{"compound": "Mg2Sc2Ta", "space_group": "I4/mmm, No. 139", "method": "GGA-PBEsol", "volume [Å³/atom]": 21.4}
{"compound": "Mn3Ga", "space_group": "P6_3/mmc, No. 194", "method": "GGA-PBEsol", "remark": "not the ground state", "volume [Å³/atom]": 11.4}
{"compound": "ScZr4TiSn4", "space_group": "P4/m, No. 83", "method": "r²SCAN+SOC", "volume [Å³/atom]": 22.5}
{"compound": "Nb5WCo4", "space_group": "P4/mmm, No. 123", "system": "uniaxial [001] strain of +0.75%", "method": "r2SCAN meta-GGA", "volume [Å³/atom]": 14.7}
{"compound": "Ba2CdS3", "space_group": "Pnma, No. 62", "experiment": "volume 27.77 Å³/atom (diffraction)", "method": "HSE06 hybrid DFT", "volume [Å³/atom]": 28.5}
{"compound": "ScHf3C2Te2", "space_group": "P-6m2, No. 187", "method": "r2SCAN meta-GGA", "volume [Å³/atom]": 17.7}
{"compound": "CoNiCu4Al4", "space_group": "Cm, No. 8", "system": "uniaxial [001] strain of +0.5%", "method": "PET-OMat-S (machine-learned potential)", "volume [Å³/atom]": 13.3}
{"compound": "AgCu", "space_group": "P4/mmm, No. 123", "method": "WC", "volume [Å³/atom]": 14.2}
{"compound": "La2Ni3MnGe4", "space_group": "P-4m2, No. 115", "method": "GGA-PBEsol", "volume [Å³/atom]": 16.9}
{"compound": "CrPtPd6", "space_group": "P4/mmm, No. 123", "method": "r2SCAN meta-GGA", "volume [Å³/atom]": 14.9}
{"compound": "WMoIrCu", "space_group": "Pmm2", "method": "PET-OMat-S (machine-learned potential)", "volume [Å³/atom]": 14.6}
{"compound": "sodium monoxide (Na2O)", "space_group": "P4_2/mnm, No. 136", "experiment": "Na2O (Fm-3m): volume 14.25 Å³/atom (diffraction)", "method": "r2SCAN meta-GGA", "volume [Å³/atom]": 16.4}
{"compound": "B2 PdAl", "space_group": "Pm-3m, No. 221", "method": "GGA-PBEsol", "volume [Å³/atom]": 14.1}
{"compound": "Cd3HgZn3S7", "space_group": "R3m, No. 160", "method": "PET-OMat-S (machine-learned potential)", "volume [Å³/atom]": 23.6}
{"compound": "C6N6O3", "space_group": "P2_1/c, No. 14", "experiment": "volume 13.90 Å³/atom (293 K, diffraction)", "method": "HSE06+D3(BJ)", "volume [Å³/atom]": 13.6}
{"compound": "Cs2AgCuBr6", "space_group": "I4/mmm, No. 139", "system": "(001)-plane biaxial strain: +1%", "method": "PET-MAD-S 1.6+D3(BJ) (machine-learned potential)", "volume [Å³/atom]": 31.2}
{"compound": "C40 TaSi2", "space_group": "P6422", "experiment": "volume 14.47 Å³/atom (diffraction)", "method": "MS0", "volume [Å³/atom]": 14.3}
{"compound": "ordered Ta0.75Nb0.25C", "space_group": "Fmm2, No. 42", "method": "HSE06 hybrid DFT", "volume [Å³/atom]": 11.4}
{"compound": "PdPt3Si4", "space_group": "P-1, No. 2", "system": "uniaxial [100] strain of -3%", "method": "HSE06 hybrid DFT", "volume [Å³/atom]": 14.7}
{"compound": "Ir3Al3Si", "space_group": "R-3m, No. 166", "method": "HSE06 hybrid DFT", "volume [Å³/atom]": 14.5}
{"compound": "Sr2PdLiAs2", "space_group": "Pmmn", "method": "MACE-MPA-0 (machine-learned potential)", "volume [Å³/atom]": 23.8}
{"compound": "Ge3Bi4", "space_group": "P-43m", "system": "at 2 GPa", "method": "SevenNet-0 (machine-learned potential)", "volume [Å³/atom]": 32.2}
{"compound": "C20H16Br2", "space_group": "P-1", "system": "+0.75% biaxial strain in the (001) plane", "experiment": "unstrained C20H16Br2 (P-1): volume 10.60 Å³/atom (133 K, diffraction)", "method": "r²SCAN+D3(BJ)", "volume [Å³/atom]": 10.4}
{"compound": "MnAl2", "space_group": "P4/mmm, No. 123", "method": "GGA-PBEsol", "volume [Å³/atom]": 15.6}
{"compound": "chalcopyrite AgInS2", "space_group": "I-42d", "system": "-1% uniaxial strain along [110]", "experiment": "unstrained AgInS2 (I-42d): volume 24.16 Å³/atom (diffraction)", "method": "HSE06 hybrid DFT", "volume [Å³/atom]": 24.7}
{"compound": "Ti2TaC", "space_group": "P6_3/mmc, No. 194", "system": "under 20 GPa", "method": "GGA-PBEsol", "volume [Å³/atom]": 12.7}
{"compound": "CoV2Si2", "space_group": "P4/mbm", "method": "r2SCAN meta-GGA", "volume [Å³/atom]": 12.5}
{"compound": "Ca7Bi3O2", "space_group": "I4/mmm", "method": "MS-PBEl", "volume [Å³/atom]": 26.4}
{"compound": "ordered CdSe0.5Te0.5", "space_group": "P3m1, No. 156", "method": "PET-OMAD-S (machine-learned potential)", "volume [Å³/atom]": 31.1}
{"compound": "V3Ni", "space_group": "Pm-3n", "method": "r2SCAN meta-GGA", "volume [Å³/atom]": 12.5}
{"compound": "MgCu2SiS2Se2", "space_group": "C2", "method": "MS0", "volume [Å³/atom]": 20.1}
{"compound": "ordered CoS0.25Se0.75", "space_group": "Pmn2_1, No. 31", "method": "DFT-LDA", "volume [Å³/atom]": 15.0}